Calculated properties

According to r²SCAN+U, monoclinic Ni₄TeO₈ (space group C2/m, No. 12) has an atomic volume of 11 Å³ per atom.
At the r²SCAN level, triclinic Ca₃Os₂Tc₂O₁₂ (space group P1, No. 1) shows an atomic volume of 12 Å³ per atom.
At the PBE+D3 level, monoclinic AgSe₂O₅ (space group C2/c, No. 15) shows an atomic volume of 16 Å³ per atom.
At the r²SCAN+U level, monoclinic NiFe₃O₅F (space group P2₁/c, No. 14) shows an atomic volume of 10 Å³ per atom.
According to r²SCAN, trigonal Na₄Si₂As₂O₃ (space group P321, No. 150) has an atomic volume of 18 Å³ per atom.
According to HSEsol, CsTlTiO3 (space group P4/nmm) has an atomic volume of 18 Å³ per atom.
At the r²SCAN level, Hf2Zr3Sb4 (space group P63/mcm) shows an atomic volume of 22 Å³ per atom.
At the r²SCAN level, hexagonal Zr₅GeSb₃ (space group P6₃/mcm, No. 193) shows an atomic volume of 21 Å³ per atom.
According to HSE, tetragonal Li₂BeP₄O₁₂ (space group I4̄, No. 82) has an atomic volume of 12 Å³ per atom.
At the r²SCAN level, tetragonal Tl₂MnSiSe₄ (space group I4̄2m, No. 121) shows an atomic volume of 27 Å³ per atom.
At the r²SCAN level, triclinic Sr₂Ge₅N₈ (space group P1, No. 1) shows an atomic volume of 14 Å³ per atom.
At the r²SCAN level, trigonal Cu₂ZnAl₂ (space group P3̄m1, No. 164) shows an atomic volume of 14 Å³ per atom.
At the r²SCAN level, hexagonal LiYSi (space group P6₃/mmc, No. 194) shows an atomic volume of 20 Å³ per atom.
According to r²SCAN, Ra3SiO5 (space group I4/mcm) has an atomic volume of 18 Å³ per atom.
At the r²SCAN level, cubic AgPdF₃ (space group Pm3̄m, No. 221) shows an atomic volume of 15 Å³ per atom.
According to r²SCAN, monoclinic Na₂LiCuMo₂O₈ (space group C2/m, No. 12) has an atomic volume of 13 Å³ per atom.
According to r²SCAN, cubic TaRe (space group Pm3̄m, No. 221) has an atomic volume of 16 Å³ per atom.
At the GGA-PBE level, monoclinic Ta₅W₂Os₂ (space group C2/m, No. 12) shows an atomic volume of 17 Å³ per atom.
According to r²SCAN, FeRuZnSi (space group I-4m2) has an atomic volume of 12 Å³ per atom.
According to GGA-PBE, double perovskite Ba₂MgWO₆ (space group Fm3̄m, No. 225) has an atomic volume of 14 Å³ per atom. In experiments on Ba2MgWO6 (Fm-3m), the volume is 13.35 Å³/atom (diffraction).
According to r²SCAN, triclinic Ag₂RuO₂(AsO₄) (space group P1̄, No. 2) has an atomic volume of 14 Å³ per atom.
At the GGA-PBE level, PrB12 (space group Fm-3m) shows an atomic volume of 8 Å³ per atom.
According to r²SCAN, hexagonal LaPt₂ (space group P6/mmm, No. 191) has an atomic volume of 23 Å³ per atom. Experimentally, LaPt2 (Fd-3m) has a volume of 19.63 Å³/atom (diffraction).
At the r²SCAN level, tetragonal TiNb₄ (space group I4/m, No. 87) shows an atomic volume of 18 Å³ per atom.